{"compound": "BiSbSeTe2", "system": "isolated sheet, in-plane ε_xx = ε_yy = +1%", "method": "HSEsol", "computed bandgap energy [eV]": 1.0}
{"compound": "ZrSiC2", "space_group": "P3m1", "method": "WC", "computed bandgap energy [eV]": 1.1}
{"compound": "monoclinic Ga3NPAs", "space_group": "No. 8", "system": "+2% equibiaxial strain in (001)", "method": "DFT-PBEsol", "computed bandgap energy [eV]": 0.0}
{"compound": "orthorhombic WCu", "space_group": "No. 65", "system": "lattice parameters set to WAg values", "method": "DFT-PBE", "computed bandgap energy [eV]": 0.0}
{"compound": "monoclinic HfSSe", "space_group": "No. 11", "method": "r2SCAN+rVV10", "computed bandgap energy [eV]": 0.9}
{"compound": "monoclinic ordered Sn0.25Si0.25Ge0.5", "space_group": "No. 8", "method": "HSEsol", "computed bandgap energy [eV]": 0.7}
{"compound": "hcp Ir", "space_group": "No. 194", "system": "-1.5% equibiaxial strain in (11-20)", "method": "DFT-PBEsol", "computed bandgap energy [eV]": 0.0, "measured": "unstrained Ir (fcc, Fm-3m): band gap 0 eV (a metal, no gap)"}
{"compound": "hexagonal WS2", "space_group": "No. 194", "system": "P = 3 GPa", "method": "GW (G₀W₀@LDA)", "computed bandgap energy [eV]": 1.1, "measured": "WS2 (2H, P63/mmc) at ambient pressure: band gap 1.35 eV"}
{"compound": "orthorhombic Ni3Fe", "space_group": "No. 59", "system": "+2% equibiaxial strain in (001)", "method": "DFT-PBE", "computed bandgap energy [eV]": 0.0}
{"compound": "BaCoPdAs2", "space_group": "I-4m2", "method": "DFT-PBEsol", "remark": "not the ground state", "computed bandgap energy [eV]": 0.0}
{"compound": "rhombohedral InGa4P4Sb", "space_group": "No. 160", "method": "DFT (LDA)", "computed bandgap energy [eV]": 0.0}
{"compound": "Sc2GeSiO7", "space_group": "Cm", "method": "DFT-PBEsol", "computed bandgap energy [eV]": 4.5}
{"compound": "rhombohedral Li2NbAsO6", "space_group": "No. 146", "method": "HSE06@PBE", "computed bandgap energy [eV]": 4.9}
{"compound": "α-quartz SiO2", "space_group": "No. 152", "method": "HSE06@PBE", "computed bandgap energy [eV]": 7.5, "measured": "band gap 9.0 eV (quartz, approximate)"}
{"compound": "monoclinic NbTi5O12", "space_group": "No. 12", "system": "-2.4% equibiaxial strain in (001)", "method": "rVV10", "computed bandgap energy [eV]": 0.0}
{"compound": "orthorhombic CdZn2O3", "space_group": "No. 44", "system": "+0.75% equibiaxial strain in (100)", "method": "DFT-PBE", "remark": "doubtful: the gap is so narrow that the bands may be crossed or inverted", "computed bandgap energy [eV]": 0.1}